Simulation summary

rhombohedral Ti2W3Ta2 in #166
functional: r2SCAN meta-GGA
C33: 312.0 GPa
C44: 59.37 GPa
Poisson's ratio (Hill): 0.357
longitudinal wave speed cL in a polycrystal: 4.581 km/s
transverse elastic wave velocity in the polycrystal: 2.159 km/s
elastic-constant Debye temperature TD: 284.1 K

SnSi2O6 in C222, P2 order with 67% unlike pairs
functional: HSE06 hybrid DFT
remark: doubtful: a label or description may not fit the structure that was computed
calculated E_gap: 5.09 eV

trigonal Cu5NiRh4 in #156, with the lattice vectors of Co4NiCu5
functional: HISS
net magnetic moment μ: 0.17 μB per atom

tetragonal Cd2GeSiN4 in #82
functional: PET-OMAD-S (machine-learned potential)
lowest zone-centre optic mode frequency (negative when imaginary): 106.1 1/cm

cubic NiV3 in #223
functional: DFT (PBEsol)
DOS within ~0.2 eV of EF: 1.505 states/eV per atom

monoclinic Tl4SSe in #12, -2.4% equibiaxial strain in (010)
functional: DFT-LDA
calculated E_gap: 0.00 eV

MnCoGe in Pnma, +3.38% shear strain between [100] and [001]
functional: SOGGA
DOS within ~0.4 eV of EF: 0.633 states/eV per atom
spin polarization near the Fermi level: -30.12 %
largest atomic spin magnetic moment: 3.043 μB
expt.: unstrained MnCoGe (Pnma): ordered moment = 3.54 μB (for Mn, 1.2 K, neutron powder diffraction)

Cs2PtI6 in Fm-3m, +0.75% biaxial strain in the (111) plane
functional: DFT (PBEsol)
conduction-band effective mass: 0.33 m_e